formula	space group	case	theory	volume [Å³ per atom]	expt.
cubic niobium(II) oxide	Pm-3m	+3% biaxial strain in the (110) plane	SevenNet-0 (machine-learned potential)	13.2	unstrained NbO (Pm-3m): volume 12.44 Å³/atom (diffraction)
orthorhombic Cu2Au	Cmcm	-	DFT (LDA)	13.0	-
YPt2Zn	I4/mmm	-	DFT (r2SCAN)	17.4	-
NiAs-type magnesium selenide	-	+1.5% biaxial strain in the (0001) plane	AM05	21.3	-
CdMgZnSSe2	Cc	-1.5% uniaxial strain along [010]	DFT-PBEsol	24.1	-
Sn2Pb2S2TeSe	Pm	+2.4% uniaxial strain along [100]	DFT (LDA)	26.9	-
rhombohedral Sr2PtAl	R3m	-	PET-OMat-S (machine-learned potential)	35.0	-
rhombohedral Ta2CoAl3	R-3m	+0.5% uniaxial strain along [11-20]	SevenNet-l3i5 (machine-learned potential)	14.7	-
tetragonal CuHg2GaSe4	I-4	-	DFT-PBEsol	24.9	-
Nb3Ga2	P4/mbm	-	DFT (r2SCAN)	16.7	volume 16.77 Å³/atom (diffraction)
Hf3Cu2	I4/mmm	at 4 GPa	hybrid DFT (HSE06)	17.7	-
monoclinic Sr2CuPbTe4	P2/m	-	PET-OMat-S (machine-learned potential)	34.3	-
cubic TaRhCo4	F-43m	-	DFT-PBEsol	11.9	-
orthorhombic Hg3ZnTe4	Amm2	at 2 GPa	MACE-MPA-0+D3(BJ) (machine-learned potential)	32.1	-
tetragonal SnGe6Si	I-4	-	DFT (r2SCAN)	23.8	-
In4PAsSb2	P-42m	-	SG4	30.4	-
cubic Ni7Ge	Fm-3m	-	DFT (r2SCAN)	10.8	-
monoclinic Y4Zr3TaAs4	C2/m	-	DFT-PBEsol	20.9	-
tetragonal aluminum monophosphide	P42/mnm	-	DFT (r2SCAN)	21.5	-
Ca2RhNiGe2	P-4m2	-	AM05	19.3	-
trigonal InGaAs2	P3m1	-	PET-MAD-S 1.6 (machine-learned potential)	25.6	-
orthorhombic PH2F3	Cmcm	at 0.5 GPa	rVV10	10.8	-
tetragonal Ag2CuAsS4	I-4	-	hybrid DFT (HSE06)	21.3	-
Ti4InMgC2	P-6m2	-	SCAN	15.1	-
rhombohedral Sc2RhZn3	R-3m	-	DFT-PBEsol	15.9	-
trigonal PbCdSnS3	P3m1	-0.75% biaxial strain in the (0001) plane	HISS	23.4	-
Cu5In	P-62m	-	DFT (r2SCAN)	13.0	-
C54-titanium disilicide	-	+1.2% uniaxial strain along [001]	r2SCAN+rVV10	14.0	unstrained TiSi2 (Fddd): volume 14.14 Å³/atom (diffraction)
tetragonal AgIn2PSe2	I-4m2	+1% biaxial strain in the (001) plane	DFT (r2SCAN)	27.5	-
Mg2HfPt3	P4/mmm	-	mBEEF	16.1	-
Y4TiAl5	P4/mmm	-	DFT-PBEsol	21.2	-
orthorhombic copper(I) dicyanamide	Cmcm	-1% biaxial strain in the (001) plane	HSE06+D3	14.2	-